Simulation summary

We ran r2SCAN on Ru2HfIn (Fm-3m) and found that its occupation n_4d per Ru atom is 7.5, its ruthenium 4d band centre (filled states only, Fermi level at zero) is -1.72 eV, its occupation n_5d per Hf atom is 2.8, its hafnium 5d band centre (filled states only, Fermi level at zero) is -2.27 eV, its occupation n_5s per In atom is 1.0 and its indium 5s band centre (filled states only, Fermi level at zero) is -6.20 eV. When hexagonal Nb₂BAs (P6₃/mmc) is calculated with r2SCAN (remark: metallic, and in good metals electrons carry most of the heat), the electron thermal conductivity ke at room temperature (WF law) is 23 W/(m·K), the Pugh's ductility index (B/G) is 1.53, the longitudinal sound velocity is 7.00 km s⁻¹, the transverse speed of sound is 4.14 km s⁻¹, the Debye sound velocity vD is 4.58 km s⁻¹, the TD is 554 K and the minimum lattice thermal conductivity κ_min is 1.4 W/(m·K). We ran r2SCAN on triclinic Mn₄GaAl (P1̄) and found that its rigidity modulus is 56.2 GPa, its modulus of elasticity is 138 GPa, its Poisson's ratio is 0.23, its D_calc is 6.09 g cm⁻³, its hydrostatic bulk modulus is 84.0 GPa and its universal anisotropy index A^U is 2.5. When tetragonal U₃Al₂Si₃ (I4cm) is calculated with r2SCAN, the formation energy from the elements is -0.37 eV/atom. We ran r²SCAN+rVV10 on monoclinic CsRbSiSe₃ (C2/m) and found that its distance between the nearest silicon and selenium atoms is 2.22 Å, its distance between the nearest rubidium and selenium atoms is 3.42 Å and its distance between the nearest cesium and selenium atoms is 3.52 Å. When LiHoP4O12 (C2/c) is calculated with r²SCAN shifted to the HSE06 gap, the refractive index n (λ → ∞) is 1.61, the electronic contribution to the dielectric constant is 2.58, the n at 589 nm is 1.62, the long-wavelength refractive-index anisotropy is 0.028, the birefringence value (Δn) at λ = 589 nm is 0.028 and the Abbe value is 82. We ran r²SCAN+U+rVV10 on monoclinic Tl₃Co₂Cl₈ (C2/m) and found that its magnetic moment is 0.00 Bohr magnetons per atom. When triclinic Ca₆Al₃Si₈N₁₈ (P1) is calculated with r2SCAN, the Pugh's ductility index (B/G) is 1.78, the longitudinal sound velocity is 9.47 km s⁻¹, the transverse speed of sound is 5.36 km s⁻¹, the Debye sound velocity vD is 5.96 km s⁻¹, the TD is 779 K and the minimum lattice thermal conductivity κ_min is 2.2 W/(m·K). When monoclinic Rb₄P₂S₆·6H₂O (P2₁/c) is calculated with r2SCAN, the electron mass parallel to the b-axis is 1.2 m₀, the effective mass of electrons at an angle of 4° to [101̄] is 1.2 m₀ and the effective mass of electrons at an angle of 4° to [101] is 2.7 m₀. We ran r2SCAN on KAgHfSeS2 (P21/m) and found that its electron DOS effective mass is 1.5 m₀, its conduction band effective density of states Nc at room temperature is 4.4e+19 cm^-3, its energy offset of the second conduction band from the first is 0.30 eV, its hole eff. mass is 0.76 m₀, its hole DOS mass mdh is 1.4 m₀ and its valence band effective density of states Nv at room temperature is 4e+19 cm^-3. When orthorhombic YZnGa (Imm2) is calculated with r2SCAN, the imaginary dielectric function ε2 (interband only) at 3 eV is 11 and the imaginary dielectric function ε2 (interband only) at 5 eV is 10. As measured, HgTe (F-43m) has a shear modulus of 14.7 GPa, a Young's modulus of 39.4 GPa (290 K, Hill average from single-crystal stiffnesses), a Poisson's ratio of 0.35 (290 K, Hill average from single-crystal stiffnesses) and a density of 8.17 g/cm³. As measured, HgTe (zincblende, F-43m) has a bulk modulus of 43 GPa. We ran r²SCAN+rVV10 on NaCl-type mercury(II) telluride and found that its rigidity modulus is 19.2 GPa, its modulus of elasticity is 51.9 GPa, its Poisson's ratio is 0.35, its D_calc is 9.87 g cm⁻³, its hydrostatic bulk modulus is 58.6 GPa and its universal anisotropy index A^U is 0.18. We ran r2SCAN on rhombohedral Na₄In₃NpS₈ (R3̄m) and found that its distance between the nearest indium and sulfur atoms is 2.66 Å, its distance between the nearest neptunium and sulfur atoms is 2.79 Å and its distance between the nearest sodium and sulfur atoms is 2.81 Å. When rhombohedral lithium nitrate (LiNO₃) (R3̄c) is calculated with r2SCAN, the mean Li Bader volume is 3.2 Å³, the mean N Bader volume is 5.2 Å³ and the mean O Bader volume is 12.9 Å³. We ran r2SCAN on monoclinic PtIn₅ (P2₁/m) and found that its ωp is 5.60 eV, its root mean square (RMS) electron velocity on the Fermi surface is 8.49 ×10⁵ m/s, its resistivity–mean free path product (ρλ) is 14.2 ×10⁻¹⁶ Ω m², its smallest intraband plasma frequency is 4.88 eV, its maximum plasma energy ħω_p is 6.74 eV and its resistivity–mean free path product along the best axis is 10.2 ×10⁻¹⁶ Ω m². We ran r2SCAN on orthorhombic Mg₂RuIrSn₄ (Amm2) and found that its formation energy from the elements is -0.27 eV/atom. When LaMgCoGa2 (P4/mmm) is calculated with r2SCAN, the EFG tensor eigenvalue Vzz for La is -0.96 ×10²¹ V/m², the La quadrupolar asymmetry parameter ηQ is 0.00, the magnitude of the La quadrupole coupling constant is 4.76 MHz, the highest ν_NQR(La) is 1.02 MHz, the EFG tensor eigenvalue Vzz for Mg is -2.91 ×10²¹ V/m² and the Mg quadrupolar asymmetry parameter ηQ is 0.00. When cubic YMgCuIn (F4̄3m) is calculated with r2SCAN, the formation energy from the elements is -0.31 eV/atom. When monoclinic BaPd₃Sb₂ (C2/m) is calculated with r2SCAN, the ρ × λ (worst axis) is 51.6 ×10⁻¹⁶ Ω m². We ran r2SCAN on trigonal EuGeRuO₆ (P312) and found that its valence-band separation Ev1 − Ev2 within the VBM spin channel is 0.01 eV. We ran r²SCAN+rVV10 on orthorhombic CsCdPuSe₃ (Cmcm) and found that its valence band effective density of states Nv at room temperature is 5.6e+19 cm^-3, its valence-band separation Ev1 − Ev2 within the VBM spin channel is 0.03 eV and its energy distance to the opposite-spin VBM is 1.23 eV. When Fe4CoSi (P4/mmm) is calculated with r2SCAN, the reflectivity for light of wavelength 450 nm is 50 %, the reflectivity for light of wavelength 550 nm is 60 %, the reflectivity for light of wavelength 633 nm is 60 % and the reflectivity for light of wavelength 650 nm is 59 %. When monoclinic Ta₃O₆N (Cm) is calculated with HSE06, the theoretical bandgap energy is 3.36 eV. Experimentally, K2AgF4 (Cmce) has a volume of 17.95 Å³/atom (200 K, diffraction). We ran r2SCAN on beta-potassium tetrafluoroargentate(II) and found that its average volume per atom is 17.3 A^3/atom. We ran r2SCAN on orthorhombic Hf₃Co₄Ge₂Si₂ (Immm) and found that its average Bader charge of Hf is 1.64 e, its average Bader charge of Co is -0.53 e, its average Bader charge of Ge is -1.12 e and its average Bader charge of Si is -0.27 e. When orthorhombic BaZnGeSe₄ (Ama2) is calculated with r²SCAN+rVV10, the Pugh's ductility index (B/G) is 1.83, the longitudinal sound velocity is 3.34 km s⁻¹, the transverse speed of sound is 1.88 km s⁻¹, the Debye sound velocity vD is 2.09 km s⁻¹, the TD is 203 K and the minimum lattice thermal conductivity κ_min is 0.42 W/(m·K). We ran r2SCAN on orthorhombic BaPd₂Ga₃ (Cmcm) and found that its distance between the nearest palladium and gallium atoms is 2.54 Å, its first-neighbor distance r(Ga–Ga) is 2.62 Å and its distance between the nearest barium and gallium atoms is 3.40 Å. When tetragonal KVCl₄ (I4̄) is calculated with r²SCAN+U+rVV10, the hull distance is 100 meV per atom and the D_calc is 2.31 g cm⁻³. We ran r²SCAN+rVV10 on CaZrBi (P4/nmm) and found that its rigidity modulus is 35.7 GPa, its modulus of elasticity is 89.5 GPa, its Poisson's ratio is 0.25, its D_calc is 6.84 g cm⁻³, its hydrostatic bulk modulus is 60.5 GPa and its universal anisotropy index A^U is 0.47. We ran r2SCAN on SrCa3Al8 (R3m) and found that its ρ × λ (worst axis) is 13.5 ×10⁻¹⁶ Ω m². When hexagonal Co₃Ir (P6̄m2) is calculated with r2SCAN, the reflectivity for light of wavelength 450 nm is 67 %, the reflectivity for light of wavelength 550 nm is 68 %, the reflectivity for light of wavelength 633 nm is 70 % and the reflectivity for light of wavelength 650 nm is 69 %. When cubic Ba₂EuNbO₆ (Fm3̄m) is calculated with r²SCAN shifted to the HSE06 gap, the energy at which direct absorption first reaches 10 per micrometre is 3.94 eV, the direct absorption coefficient at 589 nm is 0.00 per μm and the ideal solar cell efficiency η (thickness L = 0.5 μm, direct absorption) is 0.1 %.